DFT results

| Compound | Symmetry | Case | experiment | Functional | Remark | Result |
|---|---|---|---|---|---|---|
| SnSSe | Cc | - | - | HSE06 | doubtful: it includes the strain energy of another functional's geometry | energy relative to the I212121 order -0.411 meV/atom |
| ZnNiC2O6 | R-3 | - | - | PBE | - | density 4.255 g/cm³; mean distance to the nearest neighbour 1.462 Å; lattice constant a 4.680 Å; lattice constant c 15.07 Å; mean distance from the Zn site to its 6 nearest neighbours 2.144 Å |
| Mo4S4SeTe3 | Pm | - | - | PBE+D3(BJ) | - | computed band gap 0.7 eV |
| wurtzite magnesium monoxide | P63mc | +1.6% uniaxial strain parallel to [0001] | unstrained MgO (Fm-3m): band gap = 7.83 eV | GW (G0W0@PBE) | - | computed band gap 5.7 eV |
| MgCd2ZnTe4 | P3m1 | - | - | PBEsol | doubtful | mean electronic relative permittivity 7.938; long-wavelength refractive index (mean over directions) 2.817 |
| Mo3Pt | Pm-3m | - | Mo3Pt (Pm-3n): volume = 15.50 Å³/atom (diffraction) | LDA | - | volume 15 Å³/atom |
| Mg4SSeTe2 | Pm | - | - | PBE | - | computed band gap 1.5 eV |
| Cu2CdZnO4 | P4/mmm | - | - | AM05 | - | lowest optical phonon at the zone centre (negative if imaginary) 91.91 cm⁻¹ |
| Cu6SnSi | Pmm2 | - | - | PET-OMAD-S (machine-learned potential) | - | bulk modulus 130 GPa |
| B2 PtTi | Pm-3m | - | - | PBEsol | - | formation energy -0.8 eV/atom |
| NbN | I41md | - | NbN (Fm-3m): volume = 10.47 Å³/atom (diffraction) | PET-OMat-S (machine-learned potential) | - | volume 11 Å³/atom |
| Sn2Ge5Si | P3m1 | under +1.2% shear between [0001] and [11-20] | - | PBE+D3(BJ) | - | density of states within about 0.2 eV of the Fermi level 0.106 states/eV per atom |
| CrFeB | Fmmm | keeping the MoFeB lattice | - | PBE | - | mean distance to the nearest neighbour 2.278 Å; mean distance from the Cr site to its 15 nearest neighbours 2.655 Å |
| Mo4O5 | I4/m | - | - | r2SCAN+rVV10 | - | computed band gap 0.0 eV |
| CuCl2 | - | sheet, +1.5% uniaxial strain in its plane, at right angles to a shortest lattice vector | - | r²SCAN | - | computed band gap 0.8 eV |
| BiIn2GaO6 | R3 | - | - | LDA | - | computed band gap 1.7 eV |
| Sn2Ge6Se5Te3 | Pm | - | - | rVV10 | - | volume 28 Å³/atom |
| Li2CoRhO4 | C2/m | -0.5% biaxial strain in the (100) plane | - | SCAN | doubtful: it includes the strain energy of another functional's geometry | energy relative to the unstrained cell -2.149 meV/atom |
| NiPO3 | - | sheet | - | r²SCAN | not the ground state | electron affinity 5.4 eV |
| B2 TiRu | Pm-3m | under an applied pressure of 1.5 GPa | - | MACE-MPA-0 (machine-learned potential) | without LO-TO splitting | highest zone-center phonon 213 cm-1 |
| TaTi3Si4 | Pmmm | - | - | PBE | - | density of states within about 0.2 eV of the Fermi level 0.556 states/eV per atom |
| InAl3B2N6 | P3m1 | - | - | PBE | - | hole mass (harmonic mean over directions) 0.731 m_e |
| Ga7InP8 | P3m1 | - | - | MACE-MPA-0 (machine-learned potential) | - | formation energy -0.4 eV/atom |
| Zr8Mo4CN3 | P-3m1 | under an applied pressure of 4 GPa | - | WC | - | computed band gap 0.0 eV |
| rock salt lanthanum monobismuthide | - | - | - | PBE | - | density of states within about 0.2 eV of the Fermi level 0.141 states/eV per atom; mean Fermi velocity 6.216 10⁵ m/s; shear modulus (Hill average) 27.33 GPa; Young's modulus (Hill average) 69.06 GPa; elastic constant C11 119.0 GPa; elastic constant C12 13.52 GPa |
| PbSnTi2O6 | P4/mmm | - | - | PBEsol | - | hole mass (harmonic mean over directions) 0.387 m_e |
| CuO | Fm-3m | - | - | MACE-MPA-0 (machine-learned potential) | - | energy relative to the P42/mmc structure 169.8 meV/atom |
| TiNbCo4Al2 | Pmm2 | - | - | RPBE | - | density of states within about 0.2 eV of the Fermi level 0.931 states/eV per atom |
| Ba2FeNbO6 (barium ferroniobate) | P4/mmm | - | - | LDA | not the ground state | density of states within about 0.2 eV of the Fermi level 0.268 states/eV per atom; spin polarisation near the Fermi level -40.49 %; largest spin moment on one atom 3.061 μB |
| LiWO3 | R-3c | - | - | r2SCAN+D3(BJ) | - | elastic constant C33 278.5 GPa; elastic constant C44 126.7 GPa |
| Cu4GaVO8 | I-4m2 | - | - | PET-OMat-S (machine-learned potential) | - | lowest optical phonon at the zone centre (negative if imaginary) 100.1 cm⁻¹ |
| MnAlF5 | Cmcm | - | - | PBE+U | - | formation energy -3.5 eV/atom |